Computed values

With PBE, we obtain for VTaC2 in R-3m (+3% (10-10) biaxial strain) an average volume per atom of 10.6 Å3/atom.
With HSE06@PBE, we obtain for yellow thallium iodide a calculated band gap of 2.52 eV. When it is measured, the band gap is 2.87 eV (single crystal, 2 K, polarised reflectance).
Calculations on Mn4SeTe3 in P4mm (+1% (001) biaxial strain) with LDA yield a calculated smallest valence-to-conduction band gap at the same k-point of 0.473 eV.
With LDA, we obtain for HgMn3Te4 in P-3m1 (AFM, alternating (10-10) planes) a density of states within about 0.4 eV of the Fermi energy of 0.713 states/eV per atom and a largest single-site spin moment (m_max) of 3.457 μ_B.
With HSE06@PBE, we obtain for tin carbide in P6_3mc (under an applied pressure of 4 GPa) a calculated smallest valence-to-conduction band gap at the same k-point of 1.886 eV.
Calculations on AlB5N6 in P-62m (+1.5% (0001) biaxial strain) with PET-OMAD-S+D3(BJ) (machine-learned potential) yield an average volume per atom of 9.5 Å3/atom.
Calculations on LiMgAuSn in F-43m with LDA yield a density of states within about 0.2 eV of the Fermi energy of 0.168 states/eV per atom.
Calculations on Fe3PtPdNi in Pmm2 with PBEsol yield a density of states within about 0.2 eV of the Fermi energy of 0.610 states/eV per atom, an electron spin polarization in an energy window around EF of -47.23 % and a largest single-site spin moment (m_max) of 2.897 μ_B.
With HSE06+D3(BJ), we obtain for In2GaP2As in P3m1 a calculated band gap of 0.81 eV.
With r2SCAN, we obtain for HfZrS2Se2 in C2 (C2 ordering, 67% unlike pairs) an average volume per atom of 32.3 Å3/atom.
With PBE, we obtain for Mo4InSe8 in F-43m a largest single-site spin moment (m_max) of 0.003 μ_B.
Calculations on LaTeCl in P4/nmm ([110] axis strained uniaxially by -3.6%) with PBEsol yield an electron effective mass m* of 0.39 m₀.
With r2SCAN, we obtain for Ti2CGe MAX phase in P6_3/mmc a ρ of 5.621 g cm⁻³, an average nearest-neighbor distance of 2.277 Å, a lattice parameter a of 3.088 Å, a c-axis length of 12.91 Å and an average of the 12 shortest interatomic distances from the Ge site of 2.910 Å. In the lab, it shows a density of 5.68 g/cm³ (theoretical density from lattice parameters) and a = 3.07, c = 12.93 Å (MAX phase).
Calculations on Ta4Pb4C5Ge3 in P3m1 with r2SCAN (remark: doubtful: it includes the strain energy of another functional's geometry) yield an enthalpy of formation of 0.77 eV per atom.
Calculations on SnSiO4 in R-3m with PBE yield a ρ of 2.611 g cm⁻³, an average nearest-neighbor distance of 1.741 Å, a lattice parameter a of 5.581 Å, a c-axis length of 29.82 Å and an average of the 4 shortest interatomic distances from the Sn site of 1.889 Å.
Calculations on Cs4ZnCl6 in Im-3m (under an applied pressure of 1.5 GPa) with PBE yield an average volume per atom of 39.2 Å3/atom.
With AM05, we obtain for Ta5TiC3N3 in Imm2 (remark: doubtful: it includes the strain energy of another functional's geometry) an enthalpy of formation of -0.73 eV per atom.
Calculations on MgZn4Se3Te2 in R3m (in the unit cell of MgCd4Se3Te2) with SCAN yield an electron effective mass m* of 0.10 m₀.
Calculations on InGaSb2 in Ima2 with PET-MAD-S 1.6 (machine-learned potential) yield a K0 of 44 GPa.
Calculations on NiAs-type chromium antimonide ([11-20] axis strained uniaxially by +1%) with PBE yield a density of states within about 0.2 eV of the Fermi energy of 0.552 states/eV per atom, a mean Fermi velocity ⟨vF⟩ of 4.666 10⁵ m/s, an electron spin polarization in an energy window around EF of 34.04 %, a largest single-site spin moment (m_max) of 2.861 μ_B, a total energy per atom referenced to zero strain of 0.591 meV atom⁻¹ and a uniaxial normal stress (compression negative) of 0.907 GPa. When unstrained CrSb (P63/mmc) is measured, the ordered moment is 2.7 μB (for Cr, 298 K, neutron diffraction).
Calculations on Fe2Co2N in P4/mmm with r2SCAN yield a total magnetic moment per atom of 1.77 μB per atom.
With PBE+D3(BJ), we obtain for WMoS2Se2 in Pm (-1.5% (001) biaxial strain) a calculated smallest valence-to-conduction band gap at the same k-point of 1.080 eV. As measured, WMoS2Se2 (alloy, P63/mmc) has an optical gap of 1.74 eV (nanostructure, UV-Vis absorbance).
With PBEsol, we obtain for InCuSn2 in Pmma a ρ of 7.409 g cm⁻³, an average nearest-neighbor distance of 2.702 Å, a lattice parameter a of 5.699 Å, a b of 4.202 Å, a c-axis length of 7.782 Å and an average of the 8 shortest interatomic distances from the In site of 3.044 Å.
With PBE, we obtain for TaOS in Pmn21 a density of states within about 0.2 eV of the Fermi energy of 0.450 states/eV per atom.